At the GGA-PBE level, Hf3GeO8 (space group P4/mmm, No. 123) shows a crystallographic density Dx of 9.504 g/cc, a mean NN distance of 2.179 Å, a length of lattice vector a of 3.569 Å, a unit-cell parameter c of 10.10 Å and an avg. NN distance at the Ge site (8 neighbors) of 2.156 Å.
At the r²SCAN level, TiRu3O8 (space group C2/m, No. 12) (-1% uniaxial strain along [001]) shows an electronic DOS in a window of about ±0.4 eV centered on the Fermi energy of 0.634 states/eV per atom, an E_strain of 0.437 meV per atom and a tension-positive uniaxial stress of -1.123 GPa.
According to GGA-PBE, Cd2ZnS3 (space group P3m1, No. 156) (on the lattice of Cd2ZnSe3) has a Hill-averaged shear modulus GH of 18.72 GPa, a Hill Young's modulus EH of 46.09 GPa, a single-crystal elastic constant C11 of 53.43 GPa, a single-crystal elastic constant C12 of 18.04 GPa and a single-crystal elastic constant C13 of 11.77 GPa.
As measured, SiC (P63mc) has a volume of 10.34 Å³/atom (diffraction). According to DFT-LDA, 2H-silicon carbide (started as wurtzite) has a volume per atom of 10.3 Å³/atom.
In experiments on unstrained FePt3 (isoferroplatinum, Pm-3m), the density is 18.42 g/cm³ (calculated from X-ray cell). According to GGA-PBEsol, FePt3 (space group P4/mmm, No. 123) (-1.6% uniaxial strain along [001]) has a length of lattice vector a of 3.891 Å, a unit-cell parameter c of 3.764 Å, a crystallographic density Dx of 18.68 g/cc, a mean NN distance of 2.707 Å, a shortest Pt–X distance (X in the first shell) of 2.707 Å and a distance from platinum to the furthest atom in its first coordination sphere of 2.751 Å.
Measurements on Ba2CaWO6 (I4/m) find a band gap of 3.6 eV (powder, diffuse reflectance). At the vdW-DF-C09 level, barium calcium tungstate (space group I4/m, No. 87) shows a calculated bandgap of 2.79 eV.
At the GGA-PBEsol level, Ta2NbC3 (space group P-3m1, No. 164) (remark: without LO-TO splitting) shows a highest Γ-point phonon frequency of 672 cm⁻¹.
At the DFT-LDA level, WPdSi (space group Cm, No. 8) shows a volume per atom of 14.0 Å³/atom.
At the GFN1-xTB (tight binding) level, Ga3AlP4 (space group Amm2, No. 38) (at 3 GPa) shows a volume per atom of 21.3 Å³/atom.
At the PET-OMAD-S (machine-learned potential) level, TiTaSi4 (space group P21/m) (+1% biaxial strain in the (001) plane) shows an E_strain of 1.947 meV per atom and a mean in-plane stress σ∥ (positive = tensile) of 2.180 GPa.
According to GGA-PBEsol, niobium phosphide (space group Fm-3m, No. 225) has an isotropic aggregate VS of 3.688 km/s and a Debye temperature from elastic wave velocities of 488.3 K.
According to r²SCAN, Ga4ScAlN6 (space group Cm, No. 8) (-2.4% uniaxial strain along [001]) has a calculated direct band gap of 2.933 eV.